Computed values

crystal & symmetry & system & functional & remark & calculated band gap [eV] & experimental value \\
\hline
rhombohedral sodium uranium oxide (NaUO4) & R-3m & +2.4% biaxial strain in the (0001) plane & HSE12s & - & 0.00 & - \\
tetragonal intermetallic NbAu & P4/mmm & +2% biaxial strain in the (001) plane, other dimensions held & HISS & - & 0.00 & - \\
monoclinic sodium tantalum fluoride (Na3TaF8) & C2/c & -2% biaxial strain in the (100) plane & evGW0@r2SCAN & - & 10.09 & - \\
V2Si & I4/mcm & - & LDA & - & 0.00 & - \\
trigonal cadmium zinc oxide (CdZn2O3) & P3m1 & - & TPSS & - & 0.22 & - \\
hexagonal LaFI2 & P63/mmc & - & DD-PBE0 & - & 4.29 & - \\
BaSc2Te4O12 & P-1 & -3.6% uniaxial strain along [100], other dimensions held & LDA & - & 3.37 & - \\
ε-FeSi & P213 & - & LDA & doubtful: the gap is so narrow that the bands may be crossed or inverted & 0.13 & band gap 0.05 eV (B20 (ε)) \\
rhombohedral Mg7Se5Te2 & R3m & -1% uniaxial strain along [11-20] & HSE06 & - & 2.39 & - \\
trigonal sodium chromium bromide (Na3CrBr6) & P-31c & on the lattice of Na3CrCl6 & PBE0 & - & 4.00 & - \\
orthorhombic SrPbGeSe4 & Ama2 & +2.4% shear strain between [100] and [010] & PBEsol & - & 1.31 & - \\
orthorhombic tantalum cobalt iridium germanide (Ta2CoIrGe2) & Pmc21 & +2.4% biaxial strain in the (100) plane & LDA & - & 0.00 & - \\
orthorhombic intermetallic BaSr2Hg4 & Immm & - & HSE06 & - & 0.00 & - \\
RhCo3Ag3Cu & P-4m2 & - & LAK & - & 0.00 & - \\
L12 CrPd3 & Pm-3m & +1.6% biaxial strain in the (001) plane, other dimensions held & PBEsol+DMFT & - & 0.00 & - \\
Cs2PbTe2 & Ibam & +1.2% biaxial strain in the (001) plane & HSE06 & - & 2.08 & - \\
Au2BiSe & R-3m & - & rVV10 & - & 0.00 & - \\
rhombohedral intermetallic TiNb2Ru4Al & R3m & R3m order with 25% unlike pairs & HSE06 & - & 0.00 & - \\
monoclinic AuAsSe & P21/m & at 1.5 GPa & PBEsol & - & 0.00 & - \\
trigonal Hf5S6Te4 & P3m1 & +2.25% biaxial strain in the (0001) plane, other dimensions held & HSE06+D3(BJ) & - & 0.48 & - \\
cubic cadmium mercury sulfide (CdHg3S4) & P-43m & -3% biaxial strain in the (110) plane & TM & - & 0.24 & - \\
orthorhombic calcium iron iridium germanide (CaFeIrGe2) & F222 & F222 order & EV93 & - & 0.00 & - \\
monoclinic C28H22O2S4 & P21/c & - & HSE06+D3(BJ) & - & 1.69 & - \\
β-CuCNS & R3m & -0.8% uniaxial strain along [11-20] & HSE06 & - & 3.56 & unstrained CuCNS (beta, hexagonal (rhombohedral), R3m): band gap 3.6 eV (powder, UV-visible absorption) \\